Calculations on Lu7GeNb7WO32 (space group P2) with r²SCAN yield a volume of 12 Å^3/atom.
Calculations on Zr24Na11N36 (space group Pmmm, #47) with r²SCAN yield a volume of 12 Å^3/atom.
With r²SCAN+rVV10, we obtain for MgNiIn4Al4F30 (space group P-1) a volume of 12 Å^3/atom.
With r²SCAN, we obtain for Sb2Si2O7 (space group C2/m, #12) a volume of 13 Å^3/atom.
Calculations on Ga2Zn8O11 (space group P-3m1, #164) with r²SCAN yield a volume of 10 Å^3/atom.
Calculations on W2Ga2Cu3O12 (space group Pn-3, #201) with r²SCAN+U yield a volume of 10 Å^3/atom.
Calculations on SiTe2 (space group P42/nmc, #137) with HSE06+D3 yield a volume of 30 Å^3/atom.
Calculations on KNaBaCu4O8 (space group Fmm2) with r²SCAN+U yield a volume of 15 Å^3/atom.
With r²SCAN, we obtain for Bi4Si3O12 (space group I-43d) a volume of 14 Å^3/atom. In the lab, Bi4Si3O12 (I-43d) shows a volume of 14.32 Å³/atom (diffraction).
Calculations on RbPtGa4Ge2 (space group P4/mmm) with r²SCAN+rVV10 yield a volume of 22 Å^3/atom.
With r²SCAN, we obtain for Ga2Mg9O12 (space group C2/m, #12) (without spin polarization) a volume of 10 Å^3/atom.
Calculations on Ca3(AsO4)2 (space group C2/c) with r²SCAN yield a volume of 13 Å^3/atom.
With HSE06, we obtain for La4Ti3O12 (space group R-3) a volume of 12 Å^3/atom. Experiment gives it a volume of 12.33 Å³/atom (diffraction).
Calculations on DyUO4 (space group I41/amd) with r²SCAN yield a volume of 13 Å^3/atom.
Calculations on InTlF4 (space group P21/m, #11) with r²SCAN+rVV10 yield a volume of 16 Å^3/atom.
With r²SCAN+rVV10, we obtain for Sn (space group Cmcm, #63) a volume of 38 Å^3/atom. Measurements on Sn (I41/amd) find a volume of 27.06 Å³/atom (298 K, diffraction).
With r²SCAN+rVV10, we obtain for KSrBiB2O6 (space group P21/m, #11) a volume of 14 Å^3/atom.
With r²SCAN, we obtain for Sc2V2C3 (space group C2/m) a volume of 12 Å^3/atom.
With r²SCAN, we obtain for PdRu3V8 (space group P4/mmm, #123) a volume of 13 Å^3/atom.
Calculations on Bi2AgO6 (space group C2/m, #12) with r²SCAN yield a volume of 14 Å^3/atom.
Calculations on ZnAg2Cl4 (space group Pnma, #62) with r²SCAN yield a volume of 24 Å^3/atom.
Calculations on In13CdHg6Cu14BS35 (space group P1, #1) with r²SCANh yield a volume of 22 Å^3/atom.
With r²SCAN, we obtain for MgHgS2 (space group I-42d) a volume of 24 Å^3/atom.
With r²SCAN, we obtain for TiB31CN31 (space group R3m) a volume of 6 Å^3/atom.
With HSE06, we obtain for CdAs2 (space group I4122) a volume of 26 Å^3/atom.
With r²SCAN+rVV10, we obtain for beta-CdC2O4 a volume of 11 Å^3/atom. In the lab, CdC2O4 (P21/c) shows a volume of 11.66 Å³/atom (293 K, diffraction).
Calculations on Ta5WCrC5 (space group Cmmm) with r²SCAN yield a volume of 12 Å^3/atom.
Calculations on Hf6Sb2N (space group P21212, #18) with r²SCAN yield a volume of 21 Å^3/atom.
Calculations on Al2CuCo (space group P4/mmm, #123) with r²SCAN yield a volume of 12 Å^3/atom.
With HSE06, we obtain for Li3Ga2N3 (space group P63mc) a volume of 10 Å^3/atom.
Calculations on RuCu7Bi7NaO8Se8 (space group Pm, #6) with HSEsol yield a volume of 17 Å^3/atom.
With r²SCAN, we obtain for Rb2PdGeO4 (space group P21) a volume of 18 Å^3/atom.